Computed values

Q: What does mBJ give for chalcopyrite GaLiTe2 (space group I-42d) (structure relaxed with r2SCAN+rVV10)?
A: The computed band-gap energy is 2.37 eV.
When it is measured, the band gap is 2.41 eV (chalcopyrite, single crystal, 298 K).

Q: What does rVV10 give for GeLi2Zn (space group F-43m)?
A: The computed band-gap energy is 0.00 eV.

Q: What does AM05 give for mixed-valence perovskite AuCl3Cs?
A: The computed band-gap energy is 0.93 eV.

Task: estimate the PBEsol+DMFT at 600 K, paramagnetic result for MoO5V (space group P4/n) (geometry from r2SCAN+U with rVV10 dispersion).
Answer: computed band-gap energy 0.80 eV
Experimentally, MoO5V (P4/n) has an optical gap of 0.9 eV (direct allowed plot, lower of two edges, photoacoustic spectroscopy).

Q: What does r²SCAN give for BNaO2 (space group R-3c)?
A: The computed band-gap energy is 4.91 eV.

Task: estimate the G₀W₀@PBE result for Cs2Sb (space group Pnma) (on the r2SCAN+rVV10 structure).
Answer: computed band-gap energy 1.05 eV

Task: estimate the r2SCAN+D3 result for sulvanite Cu3NbS4 (space group P-43m).
Answer: computed band-gap energy 1.82 eV

Q: What does r2SCANh give for brown phase BaCuNd2O5 (remark: 4f levels left out)?
A: The computed band-gap energy is 2.92 eV.

Q: What does RPBE give for epsilon-I4Te (remark: it relaxed far from the starting structure)?
A: The computed band-gap energy is 2.00 eV.

Task: estimate the B3LYP result for BaO9Te4 (space group C2/c).
Answer: computed band-gap energy 4.71 eV

Q: What does evGW0 give for tetragonal TlInSe2 (space group I4/mcm) (on the r2SCAN+rVV10 structure)?
A: The computed band-gap energy is 1.63 eV.
When TlInSe2 (I4/mcm) is measured, the band gap is 1.22 eV (single crystal, 300 K, indirect).

Q: What does PBE0 give for 1T-PdTe2?
A: The computed band-gap energy is 0.00 eV.
In experiments on PdTe2 (P-3m1), the band gap is 0 eV (C6, a metal, no gap).

Q: What does HSE give for GaS9SbTb4 (space group Aea2) (geometry optimized with r2SCAN) (remark: 4f levels left out)?
A: The computed band-gap energy is 3.13 eV.
In experiments on it, the band gap is 2.44 eV (orthorhombic).

Q: What does HSEsol give for NaNO2 (space group Imm2)?
A: The computed band-gap energy is 4.45 eV.
In the lab, NaNO2 (Imm2) shows an optical gap of 3.14 eV (single crystal, 298 K, approximate, optical absorption edge).

Task: estimate the HSE result for Bi4CsTe6 (space group C2/m) (structure relaxed with r2SCAN+rVV10).
Answer: computed band-gap energy 0.72 eV
As measured, it has a band gap of 0.08 eV (approximate).

Task: estimate the G₀W₀@r2SCAN result for Cs2I6Sn double perovskite (structure relaxed with r2SCAN+rVV10).
Answer: computed band-gap energy 1.55 eV

Q: What does HSE give for chalcostibite CuS2Sb (structure relaxed with r2SCAN+rVV10)?
A: The computed band-gap energy is 1.62 eV.
In experiments on it, the band gap is 1.5 eV (direct, p-type).

Q: What does AM05 give for spinel N4Sn3?
A: The computed band-gap energy is 0.55 eV.
In the lab, N4Sn3 (Fd-3m) shows a band gap of 1.55 eV (γ, spinel).

Task: estimate the r2SCAN+D3 result for monoclinic Cu2GeS3 (space group Cc).
Answer: computed band-gap energy 0.50 eV
When Cu2GeS3 (Cc) is measured, the band gap is 1.59 eV (exciton photoluminescence).

Task: estimate the LC-ωPBE result for YMnO3 (space group P63cm) (on the r2SCAN+U structure).
Answer: computed band-gap energy 7.99 eV
When it is measured, the optical gap is 1.35 eV (powder, absorption edge).

Task: estimate the B3LYP result for black orthorhombic CsI3Pb.
Answer: computed band-gap energy 2.91 eV

Task: estimate the RPBE result for B3Ca4GdO10 (space group Cm).
Answer: computed band-gap energy 3.09 eV

Q: What does r²SCAN give for layered perovskite O4RuSr2?
A: The computed band-gap energy is 0.00 eV.

Q: What does an optimally tuned hybrid with spin-orbit coupling give for Cs3Bi2Br9 (space group P-3m1) (on the r2SCAN+rVV10 structure)?
A: The computed band-gap energy is 3.12 eV.
Experimentally, Cs3Bi2Br9 (P-3m1) has an optical gap of 2.46 eV (layered vacancy-ordered perovskite, powder, UV-vis reflectance).

Q: What does GGA-PBE give for double perovskite Cs2NaFeCl6 (space group Fm-3m)?
A: The computed band-gap energy is 0.87 eV.
In the lab, it shows a band gap of 2.07 eV.

Task: estimate the MS2 result for Rb3Nb2AsSe11 (space group Cc).
Answer: computed band-gap energy 1.49 eV

Task: estimate the r2SCAN with spin-orbit coupling result for NaAsS2 (space group P21/c) (on the r2SCAN structure).
Answer: computed band-gap energy 1.55 eV
Measurements on NaAsS2 (P21/c) find a band gap of 2.23 eV.

Task: estimate the G₀W₀@HSE06 result for CaN2Zn2 (space group P-3m1) (geometry optimized with r2SCAN).
Answer: computed band-gap energy 2.24 eV
Experiment gives it a band gap of 1.92 eV (trigonal, isostructural to CaMg2N2, ceramic, 300 K, photoluminescence).

Task: estimate the GGA-PBE result for scheelite-type BaMoO4.
Answer: computed band-gap energy 4.02 eV
In experiments on it, the optical gap is 4.5 eV (scheelite, powder, ball-milled 5 h at 500 rpm, crystallite size 24 nm, UV-Vis absorption).

Q: What does G₀W₀@r2SCAN give for tetragonal TlS (space group I4/mcm) (on the r2SCAN+rVV10 structure)?
A: The computed band-gap energy is 1.34 eV.
Experiment gives it a band gap of 0.9 eV.

Task: estimate the BEEF-vdW result for CdI2-type GeI2 (space group P-3m1).
Answer: computed band-gap energy 2.11 eV
Experimentally, it has a band gap of 2.59 eV (optical measurement).

Q: What does r2SCAN0 give for kyawthuite (BiSbO4) (space group C2/c)?
A: The computed band-gap energy is 5.63 eV.